DFT results

When triclinic GaPOS₃ (P1) is calculated with r2SCAN, the lattice constant a is 5.256 Å, the lattice constant b is 5.619 Å, the lattice constant c is 5.666 Å, the density is 2.805 g/cm³ and the mean distance to the nearest neighbour is 1.853 Å.

When orthorhombic Hg₂ZnSeTe₂ (Imm2) (under 3 GPa pressure) is calculated with r2SCAN, the lattice constant a is 4.335 Å, the lattice constant b is 4.370 Å, the lattice constant c is 18.53 Å, the density is 7.576 g/cm³ and the mean distance to the nearest neighbour is 2.625 Å.

When tetragonal CuMnAs (P4/nmm) is calculated with PBEsol (remark: not the ground state), the lattice constant a is 3.539 Å, the lattice constant c is 6.378 Å, the density is 8.042 g/cm³, the mean distance to the nearest neighbour is 2.415 Å, the shortest distance from Cu to its first shell of neighbours is 2.502 Å and the longest distance from Cu to its first shell of neighbours is 2.507 Å. Experiment gives CuMnAs (P4/nmm) a = 3.82, c = 6.318 Å (film, X-ray diffraction).

When In3Ga2P4As (Imm2) (-1.5% biaxial strain in the (001) plane) is calculated with HSE06, the lattice constant a is 4.003 Å, the lattice constant b is 4.012 Å, the lattice constant c is 29.42 Å, the density is 4.799 g/cm³, the mean distance to the nearest neighbour is 2.453 Å and the shortest distance from In to its first shell of neighbours is 2.525 Å.

When rhombohedral PbSnSSe (R-3m) is calculated with r2SCAN, the lattice constant a is 4.240 Å, the lattice constant c is 41.55 Å, the density is 6.730 g/cm³, the mean distance to the nearest neighbour is 2.973 Å, the shortest distance from Sn to its first shell of neighbours is 2.928 Å and the longest distance from Sn to its first shell of neighbours is 3.004 Å.

When L21 Co₂MnGa (ε_[111] = +3%, uniaxial) is calculated with r2SCAN, the lattice constant a is 5.715 Å, the density is 8.636 g/cm³, the mean distance to the nearest neighbour is 2.455 Å, the shortest distance from Ga to its first shell of neighbours is 2.455 Å, the longest distance from Ga to its first shell of neighbours is 2.533 Å and the mean transverse strain is -0.497 %. In experiments on unstrained Co2MnGa (L21, Fm-3m), a = 5.77 Å (298 K).

When monoclinic GeSi₂C₃ (Cm) (biaxially strained by +1% in the (001) plane) is calculated with PBEsol, the lattice constant a is 10.54 Å, the lattice constant b is 3.161 Å, the lattice constant c is 4.560 Å, the density is 3.994 g/cm³, the mean distance to the nearest neighbour is 1.771 Å and the shortest distance from Si to its first shell of neighbours is 1.923 Å.

We ran r2SCAN on triclinic CdGaAlSSe₃ (P1) and found that its lattice constant a is 5.742 Å, its lattice constant b is 5.790 Å, its lattice constant c is 6.676 Å, its density is 4.482 g/cm³, its mean distance to the nearest neighbour is 2.371 Å and its mean distance from Se to its 3 nearest neighbours is 2.489 Å.

We ran r2SCAN on orthorhombic PdNi₅ (Cmmm) and found that its lattice constant a is 3.572 Å, its lattice constant b is 10.67 Å, its lattice constant c is 3.570 Å, its density is 9.761 g/cm³ and its mean distance to the nearest neighbour is 2.470 Å.

When cubic carbon ditelluride (CTe₂) (Pa-3) (under 3 GPa pressure) is calculated with r2SCAN+D3(BJ), the lattice constant a is 7.042 Å, the density is 5.083 g/cm³, the mean distance to the nearest neighbour is 1.901 Å, the shortest distance from Te to its first shell of neighbours is 1.901 Å, the longest distance from Te to its first shell of neighbours is 1.901 Å and the change in volume is -19.26 %.

When chalcopyrite CuGaS2 (I-42d) is calculated with HSE06, the lattice constant a is 5.365 Å, the lattice constant c is 10.53 Å, the density is 4.324 g/cm³ and the mean distance to the nearest neighbour is 2.301 Å. As measured, it has a = 5.34 Å (chalcopyrite, X-ray diffraction) and a density of 4.2 g/cm³ (gallite).

We ran r2SCAN on orthorhombic ZnCu₂SiS₄ (Pmn2₁) and found that its lattice constant a is 7.312 Å, its lattice constant b is 6.410 Å, its lattice constant c is 6.115 Å, its density is 4.042 g/cm³ and its mean distance to the nearest neighbour is 2.199 Å. When ZnCu2SiS4 (Pmn21) is measured, a = 7.437, b = 6.4, c = 6.139 Å (single crystal, 296 K, single-crystal X-ray diffraction, on the paper's own axes) and the density is 3.94 g/cm³ (orthorhombic).

When orthorhombic TiMoGe₂Si₂ (Amm2) (ε_[001] = +2%, uniaxial) is calculated with r2SCAN, the lattice constant a is 4.597 Å, the lattice constant b is 4.626 Å, the lattice constant c is 8.294 Å, the density is 6.501 g/cm³, the mean distance to the nearest neighbour is 2.666 Å and the shortest distance from Si to its first shell of neighbours is 2.661 Å.

We ran r2SCAN on BaCaAg2Te2F2 (P4mm) (at 1 GPa) and found that its lattice constant a is 4.317 Å, its lattice constant c is 9.699 Å, its density is 6.305 g/cm³, its mean distance to the nearest neighbour is 2.680 Å, its shortest distance from F to its first shell of neighbours is 2.425 Å and its longest distance from F to its first shell of neighbours is 2.653 Å.

When monoclinic Ag₃AlGa₂O₆ (C2/m) (ε_[001] = -1%, uniaxial) is calculated with r2SCAN, the lattice constant a is 5.112 Å, the lattice constant b is 8.853 Å, the lattice constant c is 6.348 Å, the density is 6.982 g/cm³, the mean distance to the nearest neighbour is 1.978 Å and the shortest distance from O to its first shell of neighbours is 1.922 Å.

We ran r2SCAN on trigonal HfTiVN₃ (P3m1) and found that its lattice constant a is 3.066 Å, its lattice constant c is 7.338 Å, its density is 8.877 g/cm³, its mean distance to the nearest neighbour is 2.133 Å, its shortest distance from Hf to its first shell of neighbours is 2.187 Å and its longest distance from Hf to its first shell of neighbours is 2.214 Å.

When rhombohedral InAl₄PAs₄ (R3m) is calculated with r2SCAN, the lattice constant a is 4.043 Å, the lattice constant c is 49.65 Å, the density is 3.922 g/cm³, the mean distance to the nearest neighbour is 2.448 Å, the shortest distance from P to its first shell of neighbours is 2.377 Å and the longest distance from P to its first shell of neighbours is 2.443 Å.

We ran r2SCAN on monoclinic AlGa₂PO₇ (Cm) and found that its lattice constant a is 6.271 Å, its lattice constant b is 7.932 Å, its lattice constant c is 5.006 Å, its density is 4.353 g/cm³, its mean distance to the nearest neighbour is 1.693 Å and its β of the conventional cell is 108.5 °.

We ran r2SCAN on gamma-triphosphorus pentanitride (ε_[100] = -3%, uniaxial) and found that its lattice constant a is 2.533 Å, its lattice constant b is 12.91 Å, its lattice constant c is 4.438 Å, its density is 3.729 g/cm³, its mean distance to the nearest neighbour is 1.658 Å and its shortest distance from N to its first shell of neighbours is 1.555 Å. In experiments on P3N5 (Imm2), a = 2.613 Å (powder XRD, on the paper's own axes). In experiments on unstrained P3N5 (γ, Imm2), the density is 3.65 g/cm³.

We ran r2SCAN+D3(BJ) on monoclinic WSSe (Cm) and found that its lattice constant a is 12.90 Å, its lattice constant b is 3.234 Å, its lattice constant c is 5.586 Å, its density is 8.461 g/cm³, its mean distance to the nearest neighbour is 2.442 Å and its mean distance from W to its 6 nearest neighbours is 2.466 Å.

We ran HSE06 on orthorhombic barium metatantalate (BaTa₂O₆) (Pbam) and found that its lattice constant a is 6.077 Å, its lattice constant b is 10.51 Å, its lattice constant c is 3.908 Å, its density is 7.924 g/cm³, its mean distance to the nearest neighbour is 2.011 Å and its mean distance from Ba to its 10 nearest neighbours is 2.865 Å. When BaTa2O6 (hexagonal, P6/mmm) is measured, the density is 7.65 g/cm³ (experimental density).

When monoclinic zirconia is calculated with r2SCAN, the lattice constant a is 5.154 Å, the lattice constant b is 5.227 Å, the lattice constant c is 5.330 Å, the density is 5.779 g/cm³, the mean distance to the nearest neighbour is 2.088 Å and the β of the conventional cell is 99.41 °. Experimentally, it has a = 5.145, b = 5.208 Å (monoclinic (baddeleyite), on the paper's own axes) and a density of 5.68 g/cm³ (α).

When tetragonal BaAg₂Br₈ (I422) is calculated with PBEsol, the lattice constant a is 7.616 Å, the lattice constant c is 11.81 Å, the density is 4.811 g/cm³, the mean distance to the nearest neighbour is 2.578 Å, the shortest distance from Ag to its first shell of neighbours is 2.513 Å and the longest distance from Ag to its first shell of neighbours is 2.513 Å.

We ran r2SCAN on rhombohedral ScInN₂ (R-3m) (under 6 GPa pressure) and found that its lattice constant a is 3.236 Å, its lattice constant c is 15.53 Å, its density is 6.643 g/cm³, its mean distance to the nearest neighbour is 2.257 Å, its shortest distance from N to its first shell of neighbours is 2.240 Å and its longest distance from N to its first shell of neighbours is 2.306 Å.

When trigonal Hf₃TaAl₂C₂ (P3m1) is calculated with r2SCAN, the lattice constant a is 3.205 Å, the lattice constant c is 14.27 Å, the density is 10.39 g/cm³ and the mean distance to the nearest neighbour is 2.408 Å.

When trigonal Ga₂Al₂PAs₃ (P3m1) is calculated with r2SCAN, the lattice constant a is 3.964 Å, the lattice constant c is 13.05 Å, the density is 4.198 g/cm³ and the mean distance to the nearest neighbour is 2.422 Å.

We ran PBEsol on YNi4Sn (Cmmm) and found that its lattice constant a is 4.975 Å, its lattice constant b is 8.771 Å, its lattice constant c is 4.057 Å, its density is 8.300 g/cm³ and its mean distance to the nearest neighbour is 2.511 Å.

When hexagonal AuAl (P-6m2) is calculated with r2SCAN, the lattice constant a is 3.913 Å, the lattice constant c is 2.802 Å, the density is 10.01 g/cm³ and the mean distance to the nearest neighbour is 2.658 Å. When AuAl (distorted MnP (B31) type, P21/m) is measured, the density is 11 g/cm³ (X-ray density, Guinier X-ray diffraction).

We ran r2SCAN on orthorhombic thallium(I) orthovanadate (Tl₃VO₄) (Imm2) (ε_[100] = -0.75%, uniaxial) and found that its lattice constant a is 5.836 Å, its lattice constant b is 8.258 Å, its lattice constant c is 6.514 Å, its density is 7.702 g/cm³, its mean distance to the nearest neighbour is 2.013 Å and its shortest distance from V to its first shell of neighbours is 1.707 Å.

When Ag2Zn (I4/mmm) (+2.4% biaxial strain in the (100) plane) is calculated with r2SCAN, the lattice constant a is 2.867 Å, the lattice constant c is 11.92 Å, the density is 9.546 g/cm³, the mean distance to the nearest neighbour is 2.734 Å, the shortest distance from Zn to its first shell of neighbours is 2.734 Å and the longest distance from Zn to its first shell of neighbours is 2.867 Å.

When monoclinic WAlO₄ (C2/m) (biaxially strained by -1% in the (001) plane) is calculated with HSE06, the lattice constant a is 9.005 Å, the lattice constant b is 5.650 Å, the lattice constant c is 4.597 Å, the density is 7.812 g/cm³, the mean distance to the nearest neighbour is 1.892 Å and the shortest distance from O to its first shell of neighbours is 1.884 Å. Experimentally, WAlO4 (C2/m) has a = 9.069, b = 5.705, c = 4.541 Å (X-ray diffraction, on the paper's own axes). Experimentally, unstrained WAlO4 (C2/m) has a density of 7.69 g/cm³ (single crystal).

When tetragonal BaMgAgGe₂ (I-4m2) is calculated with r2SCAN, the lattice constant a is 4.585 Å, the lattice constant c is 11.24 Å, the density is 5.829 g/cm³ and the mean distance to the nearest neighbour is 2.822 Å.